Calculated properties

1. CdMgO6Ti2 (space group R3): DFT-PBEsol volume 10.8 Å³ per atom
2. Cr3Ga (space group Pm-3n): PET-OMat-S (machine-learned potential) energy of formation 0.02 eV per atom [observed: formation enthalpy -47.2 kJ/mol (powder, 298 K, direct synthesis calorimetry)]
3. Ge2Sn (space group P3m1), neutral F_i, cell size N_atoms = 24: DFT (r2SCAN) density of states within about 0.4 eV of the Fermi level 0.128 states/eV per atom
4. Ge2HfO8Sn (space group C222): DFT-PBE bulk modulus 159 GPa
5. 3R-MoSSe (space group R3m), 2D slab, 2 layers thick: hybrid DFT (HSE06) calculated band gap 1.43 eV [observed: MoSSe (Janus 1H monolayer, P3m1): optical gap 1.75 eV (monolayer, 77 K, photoluminescence)]
6. AlBr4Tl (space group C2/m), 2D slab, 2 layers thick: vdW-DF-cx electron affinity 3.80 eV
7. Ge4STe3 (space group Cm), neutral Ge_S, 32-atom supercell, referenced to the pure elements: DFT (r2SCAN) defect formation energy 1.55 eV
8. CoCu(001) (space group P2/m), 12.1 Å thick film: DFT-PBE (remark: doubtful: it includes the strain energy of another functional's geometry) surface energy 1.63 J/m²
9. As2B3Sb(010) (space group Imm2), 20.9 Å thick film: HSEsol calculated smallest direct gap 1.736 eV
10. PdSe5Ta2 (space group Cmcm): PBE+D3(BJ) energy of formation -0.67 eV per atom
11. monoclinic CoGe (space group C2/m), (100) surface, 11.4 Å film: SevenNet-0 (machine-learned potential) surface energy 1.53 J/m²
12. zinc-blende CSn: HSE06+D3(BJ) calculated smallest direct gap 1.682 eV
13. Mo2SSe6TeW2, 2D slab: DFT-PBE energy of mixing from WMoSe3Te and WMoSe3S as such sheets -2.519 meV/atom
14. Co2CuNi2 (space group R-3m): DFT-PBEsol energy of formation 0.05 eV per atom
15. BrClLiNa (space group R3m), neutral V_Li, cell size N_atoms = 28: AM05 (remark: doubtful: the moment doesn't fit the electron count, so bands are partly filled on this k-mesh) calculated widest gap near the Fermi level 4.594 eV, calculated gap between filled and empty levels 0.000 eV
16. Ru3Ta(111) (space group Pm-3m), 6.7 Å thick film: DFT-PBE work function 4.88 eV
17. C4GeSn3, 2D slab: PET-OMat-S (machine-learned potential) mean in-plane Young's modulus of the sheet 103.3 N/m
18. BrCd2Cs2I5 (space group I4/mmm): DFT (r2SCAN) (remark: doubtful: the gap is so narrow that the bands may be inverted) mean electron mass 0.10 electron masses
19. CdTe2Zn(110) (space group I-42d), 11.1 Å thick film: PBE+D3(BJ) ionization potential 5.16 eV
20. As3Bi2In12P6Sb (space group P1): DFT-PBEsol mean distance from Bi to its 4 nearest neighbours 2.825 Å
21. Mg5Au (space group R32), Ag substituting for Au, 1 in 4: DFT-PBEsol substitution energy 0.76 eV
22. fluorite-type Al2Cu (space group Fm-3m), (111) surface, 16.5 Å film: DFT (r2SCAN) density of states within about 0.2 eV of the Fermi level 0.405 states/eV per atom
23. Li2Zn (space group Cm), neutral V_Li (site 2 of 2), supercell of 27 atoms, under zinc-rich conditions: PBE+D3(BJ) (remark: doubtful: it includes the strain energy of another functional's geometry) defect formation energy 0.82 eV
24. ZnSb2O4 (space group P42/mbc), neutral Li interstitial, 28-atom cell, from the pure elements: DFT-PBEsol (remark: doubtful: the cell isn't fully relaxed) defect formation energy 0.11 eV
25. MoS2Se2Ti (space group P-6m2), neutral V_Se, 24-atom supercell, referenced to the pure elements: r²SCAN+D3(BJ) defect formation energy 3.25 eV
26. Al3GaN3P(11-20) (space group P3m1), 6.6 Å thick film: DFT-PBE surface energy 0.86 J/m²
27. GeSi6Sn (space group P-42m), In_Sn, sublattice concentration 1/4: DFT-PBEsol lattice constant a 5.590 Å, lattice constant c 5.606 Å, mean distance from the doped site to its 4 nearest neighbours 2.513 Å, change in volume per atom -0.057 %
28. InN: hybrid DFT (HSE06) calculated widest gap near the Fermi level 0.574 eV, calculated gap between filled and empty levels 0.574 eV [observed: band gap 0.67 eV]
29. Bi2Te3-type In2Te3: PBE+D3(BJ) density of states within about 0.4 eV of the Fermi level 0.342 states/eV per atom
30. GeSiZr2 (space group P2_1/m): DFT-PBEsol (remark: doubtful: it includes the strain energy of another functional's geometry) energy of formation -0.96 eV per atom
31. zinc-blende GaAs (space group F-43m), (110) surface, 6.0 Å film: DFT (r2SCAN) ionization potential 5.21 eV [observed: ionisation energy 5.4 eV (single crystal, (110) face, cleaved surface, photoelectric yield spectra)]
32. B2FeNi (space group Pmn2_1): DFT (r2SCAN) density of states within about 0.4 eV of the Fermi level 0.417 states/eV per atom